We ran optPBE-vdW on the point defect Cl$_{N}$ (next to 2 Hf, 2 Ta and 2 Zr) in monoclinic Ta$_{2}$Zr$_{3}$HfN$_{6}$ (Cm) (1 out of 18) and found that its density of states within about 0.4 eV of the Fermi level is 0.357 states/eV per atom.
When a (1 0 0)-oriented tetragonal RuMnScSi$_{2}$ surface (I$\bar{4}$m2) (3.9-Å-thick slab) is calculated with r2SCAN+rVV10, the work function is 4.19 eV.
We ran HSE06 hybrid DFT on the point defect Si$_{P}$ in low-temperature monoclinic BiPO$_{4}$ (25% Si-doped) and found that its calculated gap between filled and empty levels is 0.894 eV, its net spin moment of the cell is 1 μB and its largest spin moment on one atom is 0.482 μB.
When La2NiIn10 (I4/mmm) is calculated with optPBE-vdW (remark: doubtful), the density of states within about 0.4 eV of the Fermi level is 0.510 states/eV per atom.
When a (1 0 0)-oriented tetragonal Al$_{3}$ZnPt$_{4}$ surface (I4/mmm) (10.0-Å-thick slab) is calculated with DFT (PBEsol), the work function is 5.02 eV.
We ran HSE06 hybrid DFT on the point defect V$_{O}^{×}$ (site 3 of 5) in monoclinic Lu$_{2}$Si$_{2}$O$_{7}$ (P2$_{1}$/m) (44 atoms per supercell) and found that its mean outward shift of the defect site's first shell of neighbours is -0.315 Å and its largest shift of a host atom is 0.327 Å.
When Cs substituting for Rb in RbUO3 (Pm-3m) (1 in 7) is calculated with r2SCAN meta-GGA, the net spin moment of the cell is 7 μB and the largest spin moment on one atom is 0.892 μB.
When the point defect V$_{Ca}^{×}$ in rhombohedral Ca$_{2}$NBr (R$\bar{3}$m) (28 atoms per supercell) is calculated with DFT (PBEsol), the calculated widest gap near the Fermi level is 2.296 eV and the calculated gap between filled and empty levels is 0.227 eV.
When orthorhombic Ir$_{5}$V (Cmmm) is calculated with DFT (PBEsol), the formation energy is -0.32 eV/atom.
When AlCuNi2 (alloy, Pm-3m) is measured, the formation enthalpy is -155.6 kJ/mol (high-temperature direct reaction calorimetry). We ran optB88-vdW on tetragonal AlCuNi$_{2}$ (I$\bar{4}$m2) (remark: doubtful: it includes the strain energy of another functional's geometry) and found that its formation energy is -0.31 eV/atom.
We ran MACE-MPA-0 (machine-learned potential) on orthorhombic NiTaSrAs$_{2}$ (F222) and found that its elastic constant C44 is 13.89 GPa, its Poisson's ratio (Hill average) is 0.350, its longitudinal speed of sound in a polycrystal is 3.724 km/s, its transverse speed of sound in a polycrystal is 1.788 km/s and its elastic Debye temperature is 215.8 K.
We ran r2SCAN+SOC on tetragonal Sn$_{2}$YMg (P4/mmm) and found that its density of states within about 0.4 eV of the Fermi level is 0.461 states/eV per atom.
We ran rVV10 on monoclinic Pd$_{2}$TeSeO$_{6}$ (Cm) and found that its density is 5.672 g/cm³, its mean distance to the nearest neighbour is 1.883 Å, its lattice constant a is 8.129 Å, its lattice constant b is 7.114 Å, its β of the conventional cell is 126.2 ° and its mean distance from Se to its 3 nearest neighbours is 1.786 Å.
When triclinic SnLiRbBrCl$_{5}$ (P1) is calculated with HSE06 hybrid DFT, the energy of mixing from RbLiSnCl6 and RbLiSnBr6 in the P312 structure is -0.011 meV/atom.
When the (100) surface of LaRhGa (P4/nmm) (10.7 Å film) is calculated with WC, the work function is 2.86 eV.
When a (0 1 0)-oriented monoclinic SnHgAg$_{2}$S$_{3}$Te surface (Cm) (4.1-Å-thick slab) is calculated with r2SCAN meta-GGA, the surface energy is 0.38 J/m2.